- Ir3Zn in I4/mmm: HSE06 density of electronic states g(E) within roughly 0.2 eV on either side of the Fermi level 0.427 states/eV per atom, average electron speed at the Fermi level 5.765 10⁵ m/s
- Zr3Nb2CN4 in Cm, neutral N vacancy (site 1 of 4), 30-atom cell, from the pure elements: SevenNet-l3i5 (machine-learned potential) ΔEf 2.01 eV
- MgPtO3 in #161: r²SCAN calculated min. direct gap 1.583 eV
- Pd3Ag8 in #12: r²SCAN minimum atomic pair distance r_min 2.832 Å
- MnZn2N3 (100) in #36, 14.1 Å thick: HSE03 (remark: not the ground state) calculated band gap 0.78 eV
- SrMg2Pt in #160, In_Mg (site 2 of 2), 12.5% In doping: rev-vdW-DF2 density of electronic states g(E) within roughly 0.4 eV on either side of the Fermi level 0.514 states/eV per atom
- YScN2 in I41/amd, (001) surface, 11.6 Å film: r²SCAN surface energy γ 1.17 J m⁻²
- HfZr2Ru9C3 in #164: r²SCAN ρ_calc 10.73 g/cm^3, mean nearest-neighbour (NN) spacing 2.202 Å, cell parameter a 5.754 Å, unit cell dimension c 7.053 Å, mean interatomic distance between hafnium and its 12 nearest neighbouring atoms 2.873 Å, mean interatomic distance between zirconium and its 12 nearest neighbouring atoms 2.880 Å
- Ti3SnO8 in #3, N_O (site 2 of 4), 1 in every 32 substituted: HSE06 calculated largest gap near EF 2.598 eV, calculated highest occupied to lowest unoccupied eigenvalue gap 2.598 eV, net spin magnetization integrated over the cell 1 μB, largest local magnetic moment (spin contribution) 0.682 μB
- BaCa2Mg, film with its surfaces parallel to the (110) planes, slab thickness of about 12 Å, surface indexed in the ordered cell: HSEsol density of electronic states g(E) within roughly 0.2 eV on either side of the Fermi level 1.032 states/eV per atom
- Sc2PdAg in Fm-3m, neutral Sc-on-Pd antisite, 32-atom cell, from the pure elements: MS-B86bl (remark: doubtful: it includes the strain energy of another functional's geometry) ΔEf 2.81 eV
- Ti4GaGe7 in #5, neutral V_Ge (site 2 of 5), supercell size: 48 atoms: r²SCAN density of electronic states g(E) within roughly 0.4 eV on either side of the Fermi level 0.365 states/eV per atom
- Mn6Al2GaB6 in #12: PBEsol V/N 8.9 A^3/atom
- MnFe5PtPd in #38, Au_Pd, 1 in every 4 substituted: r²SCAN density of electronic states g(E) within roughly 0.4 eV on either side of the Fermi level 0.634 states/eV per atom, near-EF spin polarization -55.44 %, net spin magnetization integrated over the cell 76.51 μB, largest local magnetic moment (spin contribution) 3.826 μB
- Mg3ZnAl in C2/m, (110) surface, 16.7 Å film: r²SCAN-L (remark: doubtful: it includes the strain energy of another functional's geometry) surface energy γ 0.75 J m⁻²
- Sc4Sb2PS in #10, neutral Sb_S, 32-atom supercell, referenced to the pure elements: LDA (remark: doubtful: it includes the strain energy of another functional's geometry) ΔEf 2.07 eV
- CoNi in #166: vdW-DF-C09 density of electronic states g(E) within roughly 0.2 eV on either side of the Fermi level 1.168 states/eV per atom, average electron speed at the Fermi level 2.944 10⁵ m/s, near-EF spin polarization -71.80 %, largest local magnetic moment (spin contribution) 1.578 μB; vs lab value: CoNi (alloy, Fm-3m): ordered moment = 1.8 μB (for Co, neutron diffuse scattering)
- Zr3GaN2 in #194, C_N, 1 in every 12 substituted: PBEsol density of electronic states g(E) within roughly 0.4 eV on either side of the Fermi level 0.437 states/eV per atom
- HgGa2Se2Te2 in #5, Sb_Te, 1 in every 10 substituted: PBE0 calculated largest gap near EF 1.373 eV, calculated highest occupied to lowest unoccupied eigenvalue gap 1.373 eV, net spin magnetization integrated over the cell 1 μB, largest local magnetic moment (spin contribution) 0.332 μB
- Mg3La4 in #10: HSE06 density of electronic states g(E) within roughly 0.4 eV on either side of the Fermi level 1.071 states/eV per atom
- TaCrB2 in Pm: MACE-MPA-0 (machine-learned potential) V/N 9.9 A^3/atom
- BaCuPS4 in #82, Ni_Cu, 1 in every 4 substituted: PBEsol calculated highest occupied to lowest unoccupied eigenvalue gap 0.517 eV
- YSnF7 in #4, La_Y, 1 in every 4 substituted: HSE06 substitution energy 0.11 eV
- Mg2Cd3S3Se2 (11-20) in #160, 4.1 Å thick: HSE06 surface energy γ 0.34 J m⁻²
- ordered W0.5Mo0.5S2 in #7: HSE06+D3 average interlayer spacing 6.266 Å
- SrCu3Ge2 in C2/m, (110) surface, 3.9 Å film: r²SCAN+D3(BJ)-ATM (remark: doubtful: it includes the strain energy of another functional's geometry) surface energy γ 1.24 J m⁻²
- Mg2YPd4Al (11-20) in #166, 4.5 Å thick: r²SCAN density of electronic states g(E) within roughly 0.2 eV on either side of the Fermi level 0.511 states/eV per atom
- Bi8Se5Cl in #160, middle one of the dopant pairs: LDA (remark: doubtful: it includes the strain energy of another functional's geometry) pair interaction energy (negative = attractive) 0.412 eV
- Mg2Cd2SeTe3 in Amm2: r²SCAN0 calculated band gap 3.01 eV
- ZnCN2 in I-42d, (110) surface, 12.4 Å film: HSE06 calculated band gap 4.50 eV; vs lab value: bulk ZnCN2 (I-42d): band gap = 4.32 eV (indirect gap)
- Ti3Au5 in P4/mmm, Nb substituting for Ti (next to 10 Au), 16.7% Nb: r²SCAN cell parameter a 3.445 Å, unit cell dimension c 11.53 Å, avg. dopant–NN distance (10 neighbors) 2.839 Å, relative variation of the volume per atom 0.830 %
- tritin tetroxide in #14, Tl_Sn (3-fold site), 1 in every 12 substituted: r²SCAN+rVV10 substitution energy 1.97 eV